Calculated properties

GW (G0W0 from PBE) predicts that zincblende aluminium arsenide (-0.8% uniaxial strain along [001]) has a calculated lowest direct bandgap of 2.940 eV. As measured, unstrained AlAs (zincblende, F-43m) has a smallest direct gap of 3.02 eV (300 K, earlier measurement quoted from literature).
HSE06@PBE predicts that LiF in Fm-3m (+1.5% uniaxial strain along [001]) has a calculated band gap E_g of 11.31 eV. In experiments on unstrained LiF (Fm-3m), the band gap is 14.2 eV (single crystal, direct).
PW91 predicts that Ni2LaSi2 in I4/mmm has a calculated band gap E_g of 0.00 eV.
DFT (r2SCAN) predicts that lanthanum aluminum germanide in I41md (at 0.5 GPa) (remark: doubtful) has an electronic density of states near the Fermi level (within about 0.2 eV) of 0.184 states/eV per atom.
mBJ gives zincblende aluminium antimonide a hole eff. mass (directional harmonic avg.) of 0.233 m_0. Measurements on it find a hole mass of 0.4 m_e (zincblende, 300 K).
DFT-PBEsol predicts that Ti2CGe MAX phase in P63/mmc has a theoretical density of 5.761 g/cc, an average distance from each atom to its closest neighbor of 2.258 Å, a unit-cell edge length a of 3.055 Å, a unit cell dimension c of 12.86 Å and an average nearest-neighbor distance at the 6-coordinate Ge site of 2.717 Å. Measurements on it find a density of 5.68 g/cm³ (theoretical density from lattice parameters) and a = 3.079, c = 12.93 Å (H-phase, X-ray diffraction).
DFT (r2SCAN) gives SnTiY in P4/nmm a c-axis resistivity scaling figure of merit (ρ_0λ) of 37.46 10⁻¹⁶ Ω m² and a Poisson's ratio ν_H in the Hill approximation of 0.275.
MACE-MPA-0 (machine-learned potential) gives α′-InAg3 in Pm-3m (-1% biaxial strain in the (001) plane) a lowest zone-center optical phonon frequency (negative if imaginary) of 80.33 cm⁻¹.
GW (G0W0 from PBE) predicts that alpha-potassium hydrogen fluoride in I4/mcm (at 8 GPa) has a calculated lowest direct bandgap of 11.99 eV.
WC gives PtRuZrSi2 in I-4m2 an electronic density of states near the Fermi level (within about 0.2 eV) of 0.382 states/eV per atom.
DFT-PBEsol predicts that SiTi3N2 in Amm2 has a heat of formation of -1.10 eV per atom.
DFT-PBEsol predicts that calcium disilicide in I41/amd (remark: without LO-TO splitting) has a highest-frequency Γ mode without LO–TO splitting of 471 cm⁻¹. Measurements on CaSi2 (layered Zintl phase, R-3m) find a highest zone-centre phonon of 415 cm⁻¹ (powder, Raman spectroscopy).
DFT-PBE gives Ni2CaP2 in I4/mmm an electronic density of states near the Fermi level (within about 0.2 eV) of 0.450 states/eV per atom.
PBE+D3 predicts that ZnMgO2 in R3m has a calculated band gap E_g of 1.55 eV. Experimentally, Mg0.5Zn0.5O (alloy) has a band gap of 4.5 eV (film).
DFT-PBEsol gives rocksalt barium monoxide in Fm-3m (at 1.5 GPa) a K_0 of 85 GPa. Experimentally, BaO (6-coordinated, Fm-3m) at ambient pressure has a bulk modulus of 66.2 GPa.
DFT-PBEsol gives B3 beryllium telluride a C44 of 50.23 GPa, a Poisson's ratio ν_H in the Hill approximation of 0.225, a longitudinal acoustic velocity (polycrystalline average) of 4.724 km/s, a polycrystalline shear wave velocity of 2.815 km/s and an elastic-constant Debye temperature T_D of 330.6 K.
DFT (r2SCAN) predicts that InNa2 in I4/mcm (remark: doubtful) has an electronic density of states near the Fermi level (within about 0.2 eV) of 0.377 states/eV per atom.
TPSS gives AlGaPSb in Pmm2 a volume per atom of 24.8 Å³/atom.
DFT-PBEsol predicts that elemental rubidium in Im-3m has a K_0 of 3 GPa. When it is measured, the bulk modulus is 3.06 GPa.
PET-OMAD-S (machine-learned potential) gives Al3BP4 in P-43m a K_0 of 97 GPa.
DFT-PBE predicts that Li3Sb in Fm-3m has a calculated lowest direct bandgap of 2.456 eV. Measurements on Li3Sb (Fm-3m) find a smallest direct gap of 3.1 eV (film, optical).
PET-OMAD-S (machine-learned potential) predicts that Na4HF3 in Pm-3m has a K_0 of 38 GPa.
DFT (LDA) predicts that AlRhLi2 in F-43m has an electronic density of states near the Fermi level (within about 0.2 eV) of 0.323 states/eV per atom and a Fermi-surface average of v_F of 7.906 10⁵ m/s.
DFT-PBEsol gives NaSrSb in P-62m a theoretical density of 4.141 g/cc, an average distance from each atom to its closest neighbor of 3.230 Å, a unit-cell edge length a of 8.176 Å, a unit cell dimension c of 4.829 Å and an average nearest-neighbor distance at the 9-coordinate Sb site of 3.307 Å. In the lab, it shows a = 8.218 Å (single crystal, 200 K, single-crystal X-ray diffraction).
PBE+D3(BJ) gives tetragonal magnesium difluoride (at 4 GPa) a hole eff. mass (directional harmonic avg.) of 2.897 m_0.
DFT-PBEsol predicts that AlScN2 in P3m1 (remark: without LO-TO splitting) has a highest-frequency Γ mode without LO–TO splitting of 660 cm⁻¹.
DFT-PBEsol gives MoW3 in P4/mmm a basal-plane resistivity due to electron-phonon scattering at room temperature of 5.355 micro-ohm cm, a ρ_c (phonon-limited, 300 K) of 5.338 micro-ohm cm, a λ_ep of 0.312 and an electron mean free path (EMFP) at room temperature of 15.62 nm.
DFT-PBEsol gives Al2PSb in P-4m2 (-2% uniaxial strain along [100]) an arithmetic mean of the Voigt and Reuss shear moduli of 35.95 GPa, a Young's modulus (Voigt–Reuss–Hill average) of 92.15 GPa, an E_strain of 3.108 meV/atom, a uniaxial stress (+ tensile, − compressive) of -2.062 GPa and a Poisson's ratio ν_H in the Hill approximation of 0.281.
DFT-PBE gives B2 CoAl in Pm-3m (+2.25% uniaxial strain along [110], other dimensions held) (remark: without LO-TO splitting) a highest-frequency Γ mode without LO–TO splitting of 333 cm⁻¹.
WC gives cadmium(II) fluoride in P42/mnm a volume per atom of 14.9 Å³/atom. In the lab, CdF2 (Fm-3m) shows a volume of 13.03 Å³/atom (diffraction).
DFT-PBE gives niobium monoarsenide in P63/mmc a calculated band gap E_g of 0.00 eV. In experiments on NbAs (I41md), the band gap is 0 eV (metallic, no gap).
DFT-PBE predicts that BiMg6Sb3 in Cm has a mixing enthalpy with respect to P-3m1 Mg3Sb2 and P-3m1 Mg3Bi2 of 2.031 meV/atom.